Computed values

Task: estimate the PBEsol result for SrAu2Zn2 (I4/mmm).
Answer: bulk modulus B$_0$ 75 GPa

Q: What does r2SCAN give for thallium arsenic selenide (Tl$_3$AsSe$_3$) (R3m) (under an applied pressure of 0.5 GPa)?
A: The volume is 29.4 Å3/atom.
As measured, Tl3AsSe3 (R3m) at ambient pressure has a volume of 28.50 Å³/atom (diffraction).

Task: estimate the LDA result for ordered Mg$_{0.5}$Zn$_{0.5}$Sr (P4/mmm).
Answer: density of states N(E) averaged over approximately E$_F$ ± 0.2 eV 0.703 states/eV per atom and mean Fermi velocity ⟨v$_F$⟩ 4.051 10⁵ m/s

Task: estimate the PBEsol result for PtSi$_4$C$_4$Sn (P3m1) (+1% equibiaxial strain in (11$\bar{2}$0)).
Answer: computed E$_{gap}$ 0.00 eV

Task: estimate the LDA result for Mg$_2$YAs$_2$ (P$\bar{3}$m1).
Answer: ΔH$_f$ -0.92 eV per atom

Task: estimate the vdW-DF result for Ga3P2Bi (P3m1).
Answer: volume 26.6 Å3/atom

Task: estimate the WC result for BaAl$_2$AgSi (I4mm).
Answer: density of states N(E) averaged over approximately E$_F$ ± 0.2 eV 0.302 states/eV per atom

Q: What does HSE06 give for SrSn (Cmcm)?
A: The density of states N(E) averaged over approximately E$_F$ ± 0.2 eV is 0.323 states/eV per atom and the mean Fermi velocity ⟨v$_F$⟩ is 4.087 10⁵ m/s.

Q: What does DD-r²SCANH+SOC give for MgCdHg2Se4 (Pm) (on the lattice of MgCdHg2S4) (remark: doubtful: a control may not isolate what it is meant to, or may not be quite as described)?
A: The computed smallest valence-to-conduction band gap at the same k-point is 1.695 eV.

Q: What does SCAN+rVV10 give for ordered Mg$_{0.75}$Zn$_{0.25}$O (Pmmm)?
A: The computed smallest valence-to-conduction band gap at the same k-point is 4.301 eV.

Q: What does HSE06 give for titanium phosphide (TiP) (Fm$\bar{3}$m) (using the AlP cell parameters)?
A: The density of states N(E) averaged over approximately E$_F$ ± 0.2 eV is 0.531 states/eV per atom and the mean Fermi velocity ⟨v$_F$⟩ is 6.473 10⁵ m/s.

Task: estimate the DD-RSH-CAM result for rhombohedral perovskite BiAlO$_3$.
Answer: computed E$_{gap}$ 4.80 eV

Task: estimate the HSE06 result for Ba2N2Te (C2/m).
Answer: volume 27.9 Å3/atom

Task: estimate the LDA result for Mg$_2$CdZnO$_4$ (R$\bar{3}$m).
Answer: C$_{33}$ 326.2 GPa, C$_{44}$ 88.59 GPa, Hill-averaged Poisson ratio 0.274, longitudinal sound speed in the polycrystalline material 7.129 km/s, transverse acoustic velocity v$_T$ in polycrystalline form 3.978 km/s and Θ$_D$ (elastic) 611.9 K

Q: What does PBEsol give for RbSnInF$_6$ (P1) (remark: without LO-TO splitting)?
A: The top zone-centre optical mode is 488 cm⁻¹.

Q: What does r2SCAN give for TiFe3CoAu (R3m) (remark: doubtful)?
A: The ΔH$_f$ is -0.15 eV per atom.